compound & symmetry & case & theory & remark & result & experiment \\
\hline
Co5CuGa4 & P4/mmm & (110) surface, 8.0 Å film & PBEsol+DMFT & - & largest persistent d-electron local moment in the paramagnet 1.168 μB; instantaneous d-shell moment (maximum over sites) 1.677 μB; quasiparticle mass enhancement 2.611 & - \\
Ti-Mo-Bi compound Ti₄MoBi & C2/m, monoclinic & (100) slab, 14.3 Å thin film & r2SCAN & - & mean distance to the closest neighbouring atom 2.745 Å; slab thickness between the outermost nuclei 12.61 Å; min. internuclear distance 2.637 Å & - \\
Sn₃TeSe₈ & R3̄m, rhombohedral & two-dimensional structure, 1L & LDA & - & electron affinity χ 5.5 eV & - \\
vanadium titanium molybdenum oxide V₂TiMoO₈ & Immm, orthorhombic & (010) slab, 9.8 Å thin film & HSE06 & doubtful: it includes the strain energy of another functional's geometry & surface energy 0.6 J/m² & - \\
Zr5ZnSn3 & P63/mcm & In substituting for Sn, 1 in 12 & r2SCAN & - & cell parameter a 8.673 Å; lattice parameter c 5.900 Å; mean dopant–neighbour distance over the 9 closest atoms 3.072 Å; relative change in mean atomic volume 0.153 % & - \\
Pb₄S₂SeTe & P1̄, triclinic & neutral V_Pb defect (next to 3 S and 3 Se), pure-element reservoirs, 32-atom supercell & PBEsol & - & defect formation enthalpy ΔHf 2.2 eV & - \\
D022 titanium trialuminide & - & Ag_Ti defect, 1 out of 16 & HSE06 & - & energy of substitution 2.0 eV & - \\
magnesium cadmium telluride Mg₂Cd₃Te₅ & C2, monoclinic & - & HSE03 & - & calculated min. direct gap 2.012 eV & Cd0.6Mg0.4Te (alloy, F-43m): band gap 2.35 eV (film, 5 K) \\
Ta-Pd compound TaPd₂ & Immm, orthorhombic & Sb_Pd defect, 1 out of 18 & r2SCAN & - & cell parameter a 2.844 Å; b lattice parameter 3.936 Å; lattice parameter c 8.451 Å; mean dopant–neighbour distance over the 12 closest atoms 2.867 Å; relative change in mean atomic volume 1.502 % & - \\
Rb₂CdFCl₃(010) slab & Immm, orthorhombic & 12.9 Å thin film & HSE06 & - & mean distance to the closest neighbouring atom 2.690 Å; slab thickness between the outermost nuclei 10.77 Å; min. internuclear distance 2.237 Å & - \\
Pb₂SeTe(100) slab & I4₁/amd, tetragonal & 12.6 Å thin film & BLYP & - & electron affinity χ 3.2 eV & - \\
Ga₆PAs₅(100) slab & C2, monoclinic & 11.9 Å thin film & PBEsol+D3(BJ) & doubtful: it includes the strain energy of another functional's geometry & surface energy 1.0 J/m² & - \\